First-principles data

formula & symmetry & method & remark & computed band gap [eV] & measured \\
\hline
Ni$_{2}$Pt$_{6}$Al & P4$_{2}$/mnm & r2SCAN & - & 0.00 & - \\
Cs$_{2}$Fe$_{2}$O(PO$_{4}$)$_{2}$ & P$\bar{1}$ & HSE06 & - & 4.34 & - \\
CeSbTe & Pnma & HSE06 & - & 0.00 & - \\
AgNb(PO4)2 & C2/m & HSE06 & - & 2.99 & - \\
LaNi2Zn4 & P42/mnm & r2SCAN & - & 0.00 & - \\
Ti$_{2}$Fe$_{2}$Rh$_{2}$InGa & P$\bar{4}$m2 & r2SCAN & - & 0.00 & - \\
Rh$_{2}$S$_{3}$ & R$\bar{3}$c & HSE06 & - & 1.25 & Rh2S3 (Pbcn): band gap = 0.8 eV (300 K, thermal activation) \\
MnAu3Zn5 & P63/mcm & r2SCAN & - & 0.00 & - \\
C$_{9}$H$_{10}$ClNO$_{5}$S & P$\bar{1}$ & r2SCAN+rVV10 & - & 1.97 & - \\
Ra$_{2}$CdPoO$_{6}$ & Fm$\bar{3}$m & HSE06 & - & 0.78 & - \\
C$_{10}$H$_{6}$O$_{4}$ & P2$_{1}$/c & HSE06 & - & 2.51 & - \\
NdOCl & P4/nmm & HSE06 & 4f levels left out & 6.06 & NdOCl (P4/nmm): band gap = 4.57 eV (nanostructure) \\
C$_{6}$H$_{2}$CdN$_{2}$O$_{4}$ & P2$_{1}$/c & HSE06 & - & 4.17 & - \\
C5H5CoN7O2 & P21/c & r2SCAN+rVV10 & - & 1.46 & - \\
PtOF$_{2}$ & Pca2$_{1}$ & HSE06 & - & 2.42 & - \\
CuInZrSe$_{3}$ & Cmcm & HSE06 & - & 0.79 & - \\
Cs$_{2}$CrPu$_{2}$S$_{6}$ & C2/m & r2SCAN+rVV10 & - & 0.00 & - \\
Co2Ge & P4/nmm & HSE06 & - & 0.00 & Co2Ge (hexagonal, P63/mmc): band gap = 0 eV (metallic, no gap) \\
Sc$_{5}$Te$_{4}$ & I4/m & HSE06 & - & 0.00 & - \\
Ba2YbAg5S6 & C2/m & HSE06 & - & 0.83 & - \\
Zn$_{4}$In$_{2}$O$_{7}$ & P6$_{3}$/mmc & HSE06 & - & 2.27 & - \\
K$_{3}$NaU$_{2}$Se$_{6}$ & C2/m & HSE06 & - & 2.16 & - \\
Ba$_{6}$Y$_{3}$Cu$_{9}$O$_{20}$ & P$\bar{1}$ & HSE06 & - & 0.52 & - \\
LaTaO$_{3}$(TeO$_{3}$) & P$\bar{1}$ & HSE06 & - & 4.91 & - \\